* Na3LiC4N4 (space group Pm): r²SCAN ΔEf -0.32 eV per atom
* TiTaWAl (space group F-43m), (110) face, 9.0 Å film: EAM (force field) surface energy 1.58 J m⁻²
* Cs2TiBr5I (space group I4mm), (100) face, 7.7 Å film: PET-MAD-S 1.6 (machine-learned potential) surface energy 0.10 J m⁻²
* Ti2NAs (space group R3m): HISS average DOS within approximately ±0.4 eV of the Fermi level 0.167 states/eV per atom
* A15 V3Au, Co substituting for Au, 1 in 8: GGA-PBEsol average DOS within approximately ±0.4 eV of the Fermi level 1.372 states/eV per atom
* Ca4CuNi3Si8 (space group C2/m): HISS average DOS within approximately ±0.4 eV of the Fermi level 0.221 states/eV per atom, mixing enthalpy with respect to P63/mmc CaNiSi2 and P63/mmc CaCuSi2 -7.510 meV per atom
* Ag4CdGe2S7 (space group Cc), As substituting for S (site 2 of 7), 1 in 14: GGA-PBEsol (remark: doubtful: the moment doesn't fit the electron count, so bands are partly filled on this k-mesh) total spin moment per cell 0.556 μB, maximum site-projected spin moment 0.124 μB
* Cu3AsS4 (space group Pmn21): r²SCAN a-axis length 7.374 Å, unit-cell parameter b 6.407 Å, lattice parameter c 6.127 Å [observed: a = 7.413, b = 6.44, c = 6.158 Å (diffraction, on the paper's own axes)]
* Ti6CuZn (space group P4/mmm), neutral Cu-on-Zn antisite, 32-atom cell: HSE average DOS within approximately ±0.4 eV of the Fermi level 0.933 states/eV per atom
* VIrCoGa (space group F-43m), neutral missing Ga atom, 32-atom cell: PBEsol+DMFT largest local d moment surviving at long times in the paramagnet 1.140 μB, largest instantaneous d-electron local moment 1.888 μB
* AgInGeO4 (space group I-4), neutral missing Ge atom, 28-atom cell, from the pure elements: MACE-MPA-0 (machine-learned potential) ΔEf 8.76 eV
* Mg3CrN4 (space group C2/m): PET-OMat-S+D3(BJ) (machine-learned potential) cell volume per atom 11.5 Å³/atom
* YScInN3 (space group Pmmn): PET-OMat-S (machine-learned potential) cell volume per atom 13.1 Å³/atom
* V2Se3 (space group C2/m), sheet, 1 layer: SOGGA (remark: doubtful: it includes the strain energy of another functional's geometry) ΔEf -0.74 eV per atom
* VRh2, (100) film, about 10 Å thick, with Cu for the outermost Rh: r²SCAN vacuum work function 4.59 eV
* Zr2Ru12Si7 (space group P-6), neutral Si vacancy (3-fold site), 42-atom cell: r²SCAN average outward relaxation of the first-neighbor shell around the defect -0.529 Å, maximum displacement of a host atom from its unrelaxed position 0.532 Å
* GdRuSi (space group P4/nmm): v2-sregTM magnetization M 2.50 μ_B/atom [observed: saturation moment per atom 2.133 μB (magnetization)]
* LiCaAs, (001) film, about 8 Å thick, with Cd for the outermost Ca: GGA-PBEsol electron affinity 3.15 eV
* Nb6NiAu (space group Pm-3), Co substituting for Ni, 1 in 4: HSE12s average DOS within approximately ±0.4 eV of the Fermi level 0.948 states/eV per atom
* Sc3RuPt2 (space group P-3m1): GGA-PBEsol (remark: doubtful: the cell is unstable against strain in DFT) single-crystal elastic constant C11 215.1 GPa, single-crystal elastic constant C12 144.4 GPa, single-crystal elastic constant C13 110.7 GPa, single-crystal elastic constant C33 248.2 GPa, single-crystal elastic constant C44 10.23 GPa
* ScIn4N5 (space group Cm), (010) face, 7.0 Å film: HISS theoretical minimum direct band gap 2.189 eV
* Nb3MoCo8 (space group P3m1), Cu substituting for Co (site 4 of 4), 4.17% Cu: HSE (remark: doubtful: the cell isn't fully relaxed) average DOS within approximately ±0.4 eV of the Fermi level 0.448 states/eV per atom, spin polarization around the Fermi energy 7.21 %, total spin moment per cell 53.95 μB, maximum site-projected spin moment 2.244 μB
* Co5NiGa6, (010) film, about 12 Å thick ({110} on the underlying cubic axes): r²SCAN (remark: doubtful) magnetization M 0.24 μ_B/atom
* BaMgCu2 (space group R-3m): GGA-PBEsol average DOS within approximately ±0.2 eV of the Fermi level 0.565 states/eV per atom, mean carrier speed at the Fermi energy 5.249 10⁵ m/s, isotropic shear modulus μ (Hill approximation) 16.13 GPa, Young's modulus E in the Hill approximation 42.71 GPa, single-crystal elastic constant C11 78.62 GPa, single-crystal elastic constant C12 43.89 GPa